Calculations on HfZr2 in P-6m2 with SCAN yield a formation energy per atom of 0.0 eV per atom.

With DFT (r2SCAN), we obtain for In2Cu2STe3 in #5 a crystallographic density Dx of 5.762 g/cc, a mean distance to the closest neighbouring atom of 2.469 Å, an a-axis length of 13.54 Å, a lattice parameter b of 6.049 Å, a unit cell dimension c of 6.068 Å and a β (conventional cell) of 116.6 deg.

With DFT (r2SCAN), we obtain for CuKCl2 in #122 (-0.75% biaxial strain parallel to (001)) (remark: without LO-TO splitting) an ω_max(Γ) of 266 cm⁻¹.

With SevenNet-0 (machine-learned potential), we obtain for AlCu2Pt in #216 an average volume per atom of 13 Å³ per atom.

Calculations on Mg3NP in #221 with DFT-LDA yield an average volume per atom of 14 Å³ per atom.

Calculations on Cd2Sn2As2BiSb in #5 with SevenNet-l3i5+D3(BJ) (machine-learned potential) yield an average volume per atom of 32 Å³ per atom.

Calculations on Sn3S2Se4 in #156 (ε_[0001] = +0.5%, uniaxial) with r2SCAN+D3(BJ) yield an a-axis length of 3.769 Å, a unit cell dimension c of 18.49 Å, a crystallographic density Dx of 5.372 g/cc, a mean distance to the closest neighbouring atom of 2.655 Å, a shortest Sn–neighbor distance in the first coordination shell of 2.607 Å and a d_max from Sn to its first coordination shell of 2.698 Å.

With PET-OMAD-S (machine-learned potential), we obtain for Ga4Pt3La in #123 an average volume per atom of 19 Å³ per atom.

Calculations on Li5PO in P4/mmm with PBEsol+D3(BJ) (remark: doubtful) yield an average high-frequency dielectric constant of 5.396 and an isotropically averaged refractive index n(λ → ∞) of 2.323.

With r2SCAN+D3(BJ)-ATM, we obtain for InSc7O12 in #6 a calculated Eg of 3.2 eV.

Calculations on Mo3TaTi2 in #65 (ε_[100] = +2%, uniaxial) with DFT (PBEsol) yield a lowest q = 0 optical phonon frequency ν_opt (minus sign if imaginary) of 122.1 cm⁻¹.

Calculations on CdSr2AsSb in #36 (+1.5% biaxial strain parallel to (010)) with hybrid DFT (HSE06) yield a calculated Eg^dir of 0.877 eV, a total energy per atom referenced to zero strain of 3.517 meV/atom and a mean in-plane stress (negative in compression) of 1.167 GPa.

With BLYP, we obtain for ZnMgTe2 in #31 a formation energy per atom of -0.8 eV per atom.

With DFT (PBEsol), we obtain for Ti4CN3 in #10 a bulk modulus B0 of 284 GPa.

Calculations on Cd2HfSnO6 in R3 (+1.5% biaxial strain in the (0001) plane) with DFT (PBEsol) yield a total energy per atom referenced to zero strain of 5.522 meV/atom and a mean in-plane stress (negative in compression) of 4.683 GPa.

Calculations on Zr2ZnC in R-3m with DFT (r2SCAN) yield a formation energy per atom of -0.7 eV per atom.

Calculations on AlIn5As6 in #156 with DFT (PBEsol) yield a lowest q = 0 optical phonon frequency ν_opt (minus sign if imaginary) of 27.94 cm⁻¹, an orientation-averaged phonon thermal conductivity at room temperature of 14.62 W m-1 K-1, a κ_lat ⊥ c at room temperature of 16.15 W m-1 K-1 and an isotopically pure lattice thermal conductivity κ_pure at room temperature, averaged over x, y and z of 14.63 W m-1 K-1.

With DFT-LDA, we obtain for CaTa2O6 in Imm2 (remark: doubtful: it includes the strain energy of another functional's geometry) a formation energy per atom of -3.3 eV per atom.

Calculations on Ni5CoPtFe in #123 with hybrid DFT (HSE06) yield an average volume per atom of 12 Å³ per atom.

With HISS+SOC, we obtain for Cu2CdSiS2Te2 in Fmm2 a conduction-band effective mass of 0.23 m0.

Calculations on SnSiO4 in I-4 with HSE12 yield a calculated Eg of 5.8 eV.

When unstrained MgCaC2O6 (R-3) is measured, the volume is 10.67 Å³/atom (diffraction). Calculations on dolomite MgCaC2O6 in #148 (ε_[0001] = +1.5%, uniaxial) with DFT-LDA yield an average volume per atom of 10 Å³ per atom.

Calculations on CuNb in #10 with hybrid DFT (HSE06) yield an electronic DOS in a window of about ±0.2 eV centered on the Fermi energy of 0.649 states/eV per atom.

Calculations on Nb2SrPb3O9 in #164 (same cell size and shape as Ba3SrNb2O9) with hybrid DFT (HSE06) yield a calculated Eg^dir of 3.846 eV.